Simulation summary

We ran LDA on a neutral H interstitial in RuCoCu2Al6 (P3m1) (30-atom cell, from the pure elements) (remark: doubtful: it includes the strain energy of another functional's geometry) and found that its E<sub>form</sub> is -0.3 eV.
We ran AM05 on tetragonal Rb<sub>2</sub>PdH<sub>4</sub>(100) surface (I4/mmm, tetragonal) (thickness t = 15.0 Å) and found that its E<sub>vac</sub> − E<sub>VBM</sub> is 4.2 eV.
When tetragonal Ti<sub>4</sub>Ag<sub>3</sub>(110) surface (I4/mmm, tetragonal) (thickness t = 10.2 Å) is calculated with r2SCAN+rVV10, the electronic DOS in a window of about ±0.2 eV centered on the Fermi energy is 1.165 states/eV per atom.
We ran r²SCAN on C2SiGe5 (Pm) and found that its volumetric mass density is 5.187 g/cc, its mean nearest-neighbour (NN) spacing is 1.995 Å, its lattice parameter a is 5.144 Å, its unit-cell edge length b is 3.583 Å, its cell parameter along the c axis is 7.213 Å and its conventional unit cell angle β is 90.14 deg.
When a neutral Zn-on-Ti antisite in Ti2ZnAl3 (P63/mmc) (36-atom cell, from the pure elements) is calculated with GGA-PBEsol, the E<sub>form</sub> is 1.6 eV.
We ran r2SCAN+rVV10 on V3Co7 (C2/m) and found that its average volume per atom is 11 Å³ per atom.
We ran PET-MAD-S 1.6 (machine-learned potential) on monoclinic AlGa<sub>4</sub>NP<sub>4</sub> (Cm, monoclinic) and found that its v<sub>L</sub> (polycrystal) is 6.432 km s⁻¹, its aggregate shear-wave velocity V<sub>S</sub> is 3.776 km s⁻¹ and its Θ<sub>D</sub> (elastic) is 474.2 K.
When tetragonal V<sub>5</sub>MnFe<sub>4</sub>(110) surface (P4/mmm, tetragonal) (thickness t = 8.0 Å) is calculated with r²SCAN (remark: doubtful), the electronic DOS in a window of about ±0.2 eV centered on the Fermi energy is 0.806 states/eV per atom, the spin polarization around the Fermi energy is -18.45 % and the largest local spin magnetic moment μ<sub>spin</sub> is 3.500 Bohr magnetons.
We ran HSE on Co<sub>V</sub> in tetragonal MnV<sub>2</sub>O<sub>4</sub> (I4<sub>1</sub>/amd, tetragonal) (substituted fraction x = 1/8) (remark: not the ground state) and found that its electronic DOS in a window of about ±0.4 eV centered on the Fermi energy is 0.017 states/eV per atom, its total spin magnetic moment of the cell is 36 Bohr magnetons and its largest local spin magnetic moment μ<sub>spin</sub> is 4.234 Bohr magnetons.
When a film, in (11-20) orientation, of Zr<sub>2</sub>Zn<sub>2</sub>GaAl (around 8 Å in thickness) is calculated with r²SCAN, the vacuum work function is 4.5 eV.
When tetragonal Sc<sub>2</sub>WRh<sub>9</sub> (P4/mmm, tetragonal) is calculated with r²SCAN, the lattice parameter a is 3.869 Å and the cell parameter along the c axis is 11.67 Å.
As measured, GeO2 (P42/mnm) has a volume of 9.23 Å³/atom (diffraction). When orthorhombic GeO<sub>2</sub> (Ibam, orthorhombic) is calculated with MACE-MPA-0 (machine-learned potential), the average volume per atom is 15 Å³ per atom.
We ran mBEEF on rhombohedral AlNbC<sub>2</sub> (R-3m, rhombohedral) (remark: doubtful: it includes the strain energy of another functional's geometry) and found that its formation energy from the elements is -0.1 eV/atom.
When neutral Va<sub>Se</sub> (site 1 of 2) in orthorhombic Sc<sub>4</sub>TeSe<sub>3</sub> (Pmmm, orthorhombic) (32-atom supercell) is calculated with r²SCAN, the mean outward NN displacement Δr around the defect is -0.181 Å and the largest displacement of a host atom is 0.258 Å.
When tetragonal CrCoPt<sub>2</sub>(100) surface (I4/mmm, tetragonal) (thickness t = 5.6 Å) is calculated with LDA (remark: not the ground state), the vacuum work function is 5.2 eV.
When neutral Sc<sub>Bi</sub> in cubic Ba<sub>4</sub>ScBi<sub>3</sub>O<sub>12</sub> (Im-3m, cubic) (40-atom simulation cell, with respect to the elemental phases) is calculated with GGA-PBEsol, the E<sub>form</sub> is -6.3 eV.